CuNiRu (Imm2) (pressurized to 10 GPa) was studied in SCAN, where its density of states within about 0.2 eV of the Fermi level equals 1.273 states/eV per atom and its mean Fermi velocity equals 2.294 10⁵ m/s.

Within DFT-HSE06, YSi2 (P6/mmm) (+3.38% shear strain between [1-100] and [11-20]) is found to have a computed band gap of 0.00 eV. Experimentally, unstrained YSi2 (phase not stated) has a band gap of 0 eV (metallic, no gap).

Within DFT-PBEsol, PtPd3Fe4 (I4/mmm) is found to have a net magnetic moment of 1.61 μB per atom.

Pd$_3$Si (Pm$\bar{3}$m) was studied in MACE-MPA-0 (machine-learned potential), where its lowest optical phonon at the zone centre (negative if imaginary) equals -60.23 cm⁻¹.

Within BEEF-vdW, NiSi2P3 (Cc) is found to have a formation energy of -0.24 eV per atom.

C$_{14}$H$_{16}$N$_2$O$_6$ (P$\bar{1}$) (pressurized to 4 GPa) was studied in rVV10, where its volume equals 7.4 Å³ per atom.

Within mBEEF, RuScC$_2$ (P4/nmm) (using the ScFeC$_2$ cell parameters) is found to have a density of states within about 0.2 eV of the Fermi level of 0.391 states/eV per atom.

Within evGW0@PBEsol, PbH4 (C2/c) is found to have a computed band gap of 6.17 eV.

K6Bi2SC4O16 (Fd-3) was studied in TM, where its density of states within about 0.4 eV of the Fermi level equals 0.200 states/eV per atom.

Fe$_2$MnSiGe (Pm) was studied in PET-OMat-S (machine-learned potential), where its bulk modulus equals 140 GPa.

Within vdW-DF2, KPH (P1) (+3% uniaxial strain along [100]) is found to have a mean electron effective mass of 0.47 electron masses.

Within DFT-r2SCAN, GaCr$_2$N (R3m) (spin polarisation off) is found to have a computed band gap of 0.00 eV.

Within DFT-HSE06, AlInTe$_2$ (Cm) ([100] axis strained by +3%, remaining dimensions unchanged) is found to have a computed band gap of 1.14 eV.

Within r2SCAN+rVV10, Co$_2$PbF$_6$ (P$\bar{3}$1m) (remark: doubtful: it includes the strain energy of another functional's geometry) is found to have a formation energy of -2.39 eV per atom.

Cd4Zn3S2Se5 (R3m) was studied in DFT-r2SCAN, where its lattice constant a equals 3.851 Å, its lattice constant c equals 66.79 Å, its density equals 6.418 g/cm³ and its mean distance to the nearest neighbour equals 2.708 Å.

Within TASK, TeAsBr (P3m1) is found to have a mean electron effective mass of 0.31 electron masses.

Within DFT-HSE06, Cu$_3$Au$_5$ (I4mm) (pressurized to 8 GPa) is found to have a density of states within about 0.2 eV of the Fermi level of 0.219 states/eV per atom.

Within DFT-PBEsol, CrRuAs$_2$ (Pmc2$_1$) is found to have a computed band gap of 0.00 eV.

Within DFT-HSE06, Co$_2$B (I4/mcm) (+2.4% (001) biaxial strain, out-of-plane dimension fixed) is found to have a density of states within about 0.2 eV of the Fermi level of 0.274 states/eV per atom, a spin polarisation near the Fermi level of -12.18 % and a largest spin moment on one atom of 1.786 μB. In experiments on unstrained Co2B (tetragonal CuAl2-type, I4/mcm), the ordered moment is 0.8 μB (for Co).

Within HSEsol, Ba2GaAgO4 (P4/mmm) is found to have a computed band gap of 2.60 eV.

weberite-type NbGd$_3$O$_7$ (C222$_1$) (pressurized to 5 GPa) was studied in DFT-HSE06, where its computed band gap equals 4.13 eV.

CoPt2Ni8 (C2/m) was studied in DFT-HSE06 (remark: doubtful: it includes the strain energy of another functional's geometry), where its formation energy equals -0.14 eV per atom.

Within SCAN, LuCu6N8 (Fm-3m) (remark: doubtful: the run may have ended in a false, metastable or unconverged electronic or spin state) is found to have a density of states within about 0.4 eV of the Fermi level of 0.579 states/eV per atom and a largest spin moment on one atom of 0.000 μB.

Within DFT-PBEsol, ZrLiRbF$_6$ (P312) is found to have a lowest optical phonon at the zone centre (negative if imaginary) of 64.66 cm⁻¹, a mean electronic relative permittivity of 2.029, a long-wavelength refractive index (mean over directions) of 1.424 and a birefringence (extraordinary less ordinary index) of -0.021.